DFT results

We ran LDA on zirconium titanate (I-4m2, no. 119) (+2% equibiaxial strain in (001), other strain components zero) (remark: doubtful) and found that its hole mass (harmonic mean over directions) is 2.507 m_e.
When cobalt dinitride (P-3m1, no. 164) (keeping the CoO2 lattice) is calculated with r2SCAN, the density of states within about 0.2 eV of the Fermi level is 1.078 states/eV per atom and the mean Fermi velocity is 2.957 10⁵ m/s.
When In2GaAsSb2 (P3m1) is calculated with RPBE, the volume is 33.2 Å³/atom.
When Ba3Hf3Al2O2 (P-4m2, no. 115) is calculated with PBE, the volume is 23.9 Å³/atom.
Measurements on SiO2 (P42/mnm) at ambient pressure find an optical gap of 8.75 eV (single crystal, 290 K, optical absorption threshold). When SiO2 (P6222) (at 10 GPa) is calculated with GW (G₀W₀@PBE), the theoretical smallest direct gap is 8.752 eV.
When MgScGaSnN4 (Pm, no. 6) (+2.4% equibiaxial strain in (100)) is calculated with PBEsol, the energy relative to the unstrained cell is 10.75 meV/atom and the mean in-plane stress, positive in tension is 5.150 GPa.
When MoWCo4 (F-43m) is calculated with PBE (remark: doubtful: it includes the strain energy of another functional's geometry), the formation energy is 0.05 eV/atom.
We ran rigid-ion Morse (force field) on BaSrO2 (R-3m) and found that its volume is 18.8 Å³/atom.
When Pt2GeSi (P2_1/m, no. 11) (-1.5% equibiaxial strain in (010)) is calculated with PBEsol, the density of states within about 0.2 eV of the Fermi level is 0.243 states/eV per atom, the energy relative to the unstrained cell is 5.073 meV/atom and the mean in-plane stress, positive in tension is -3.169 GPa.
We ran PBEsol on YGa2AlP4 (Cm, no. 8) (pressurized to 1.5 GPa) and found that its volume is 22.1 Å³/atom.
Experiment gives LiTaO3 (R3c) a formation enthalpy of -1419.2 kJ/mol, or -2.9418 eV/atom (hexagonal, 298 K). When ferroelectric lithium metatantalate is calculated with r2SCAN, the formation energy is -2.97 eV/atom.
We ran PBE+SOC on YRu3SnSi (P-6m2) (+3.6% biaxial strain in the (0001) plane) and found that its net magnetic moment is 0.00 μB/atom.
Experiment gives Li6NiCl8 (Fm-3m) a = 10.235 Å (powder, X-ray diffraction). When Li6NiCl8 (Fm-3m, no. 225) is calculated with LDA, the density is 2.644 g/cm³, the mean distance to the nearest neighbour is 2.415 Å, the lattice constant a is 9.880 Å and the mean distance from the Ni site to its 6 nearest neighbours is 2.352 Å.
We ran PET-OMat-S (machine-learned potential) on Si3C2Ge (Imm2) (-1% biaxial strain in the (001) plane) and found that its energy relative to the unstrained cell is 2.232 meV/atom and its mean in-plane stress, positive in tension is -2.651 GPa.
In experiments on CuGaO2 (R-3m), the density is 6.034 g/cm³ (X-ray). When copper(I) gallium oxide (R3m, no. 160) is calculated with PBEsol, the lattice constant a is 3.245 Å, the lattice constant c is 15.59 Å, the density is 5.791 g/cm³, the mean distance to the nearest neighbour is 1.899 Å, the shortest distance from Ga to its first shell of neighbours is 1.845 Å and the longest distance from Ga to its first shell of neighbours is 1.957 Å.
When Cu2GaAlTe4 (I-4) (+1.2% uniaxial strain along [100]) is calculated with PBE, the hole mass (harmonic mean over directions) is 0.151 m_e, the energy relative to the unstrained cell is 0.539 meV/atom and the uniaxial stress, positive in tension is 0.526 GPa.
When InGa2AlSb4 (R3m) (-1.5% uniaxial strain along [0001]) is calculated with PBEsol, the energy relative to the unstrained cell is 1.877 meV/atom and the uniaxial stress, positive in tension is -1.280 GPa.
As measured, unstrained CaTiO3 (I4/mcm) has a = 5.498, c = 7.783 Å (298 K, diffraction). As measured, unstrained CaTiO3 (perovskite, Pnma) has a density of 4.03 g/cm³ (293 K). We ran r2SCAN on tetragonal calcium titanium trioxide (ε_[110] = -2%, uniaxial) and found that its lattice constant a is 5.325 Å, its lattice constant c is 7.839 Å, its density is 4.063 g/cm³, its mean distance to the nearest neighbour is 2.035 Å, its shortest distance from O to its first shell of neighbours is 1.919 Å and its longest distance from O to its first shell of neighbours is 1.960 Å.
When W3Re (Immm) (+3% uniaxial strain along [001]) is calculated with EAM (force field), the energy relative to the unstrained cell is 17.98 meV/atom and the uniaxial stress, positive in tension is 12.99 GPa.
We ran PBEsol on Nb2CuAl (Pmmm, no. 47) (+2% equibiaxial strain in (001)) and found that its volume is 15.7 Å³/atom.
When PbCdSe2 (P-6m2, no. 187) is calculated with PBE+D3(BJ), the lattice constant a is 4.328 Å, the lattice constant c is 16.58 Å, the density is 5.899 g/cm³ and the mean distance to the nearest neighbour is 2.707 Å.
We ran LAK on PbAl2ZrO6 (Imm2, no. 44) (remark: doubtful: it includes the strain energy of another functional's geometry) and found that its formation energy is -2.88 eV/atom.
When MgZnO2 (Pm, no. 6) (-2% equibiaxial strain in (010)) is calculated with PET-OMat-S (machine-learned potential), the energy relative to the unstrained cell is 5.121 meV/atom and the mean in-plane stress, positive in tension is -3.192 GPa.
We ran r2SCAN on CdZnSSe (P3m1, no. 156) (uniaxially strained by -2.4% along [0001], zero transverse strain) and found that its energy relative to the unstrained cell is 5.680 meV/atom and its uniaxial stress, positive in tension is -3.004 GPa.
When Si11GeN16 (P1, no. 1) is calculated with SevenNet-l3i5+D3(BJ) (machine-learned potential), the volume is 10.6 Å³/atom.
We ran PBEsol on Sc4YInN6 (C2/m, no. 12) and found that its density is 5.410 g/cm³, its mean distance to the nearest neighbour is 2.225 Å, its lattice constant a is 5.586 Å, its lattice constant b is 9.758 Å, its lattice constant c is 5.582 Å and its β of the conventional cell is 109.3 °.
We ran PBE on wurtzite AlN (P63mc) (+1.6% uniaxial strain along [0001], other dimensions held) and found that its mean distance to the nearest neighbour is 1.914 Å, its shortest distance from N to its first shell of neighbours is 1.914 Å and its longest distance from N to its first shell of neighbours is 1.935 Å.
When CdNi2O4 (Fd-3m, no. 227) is calculated with LDA, the largest spin moment on one atom is 0.644 μB.
When Cu7Al2Ga2 (P-6m2, no. 187) is calculated with PBE, the density of states within about 0.4 eV of the Fermi level is 0.222 states/eV per atom.
When Ti2MoN3 (P-3m1, no. 164) (pressurized to 1.5 GPa) is calculated with LDA, the density of states within about 0.2 eV of the Fermi level is 0.505 states/eV per atom.
Measurements on unstrained TaNO (P21/c) find a smallest direct gap of 2.67 eV (powder, optical). We ran HSE06@PBE on baddeleyite-type TaNO (-0.8% equibiaxial strain in (010)) and found that its theoretical smallest direct gap is 3.397 eV.
We ran PBEsol on MnFePd (P3m1, no. 156) (remark: not the ground state) and found that its volume is 13.3 Å³/atom.